Calculated properties

orthorhombic AlDyGe (Cmcm, orthorhombic); PBE; formation enthalpy -0.66 eV/atom
orthorhombic AuBiCs2 (Pmma, orthorhombic); HSE06; computed lowest direct bandgap 0.58 eV
rhombohedral ClHLu (R-3m, rhombohedral); vdW-DF3-opt2; D_calc 6.96 g cm⁻³; energy above the convex hull of competing phases -50 meV/atom; total density of states (TDOS) at E_F 0.16 per eV per atom
triclinic Cd2CuO8P2 (P-1, triclinic); r²SCAN; maximum on-site magnetic moment 0.70 μB; saturation magnetic polarisation J_s 0.00 T; energy advantage of parallel spin alignment over the best alternative arrangement -1 meV per magnetic atom
orthorhombic manganese(III) oxyhydroxide (Cmc21, orthorhombic); r2SCAN+U; volume per atom 9.3 Å³/atom [measured: MnO(OH) (Pnma): volume 8.72 Å³/atom (diffraction)]
Fe11CoPt4 (P-4m2); r²SCAN; D_calc 11.62 g cm⁻³; energy above the convex hull of competing phases 38 meV/atom; cohesion energy 5.11 eV/atom; total density of states (TDOS) at E_F 0.44 per eV per atom
tetragonal As2LiNbNi2 (I-42d, tetragonal), no spin; r²SCAN; D_calc 6.82 g cm⁻³; cohesion energy 4.45 eV/atom
trigonal NiPaSi (P-3m1, trigonal); r²SCAN; D_calc 9.96 g cm⁻³; energy above the convex hull of competing phases 13 meV/atom; cohesion energy 5.94 eV/atom; total density of states (TDOS) at E_F 0.84 per eV per atom
orthorhombic BNiZn (Cmcm, orthorhombic); r²SCAN; formation enthalpy -0.14 eV/atom
monoclinic CeO6TaZr (Cm, monoclinic); PBE; net magnetization 0.11 μ_B/atom
Co3SnN (Pm-3m), double counting: fixed, kelvin: 600; PBEsol+DMFT at 600 K with a fixed double counting, paramagnetic; DMFT gap in the paramagnetic phase 0.0 eV; mass renormalisation factor within DMFT 1.9; Sommerfeld parameter γ per f.u. in dynamical mean-field theory (DMFT) 36.8 mJ/(mol K²); largest persistent on-site moment along one axis in the paramagnetic DMFT solution 0.4 μB; largest DMFT instantaneous on-site magnetic moment (z component) 1.46 μB
orthorhombic FeLiNi2O4 (Pmm2, orthorhombic); r2SCAN+U; formation enthalpy -1.56 eV/atom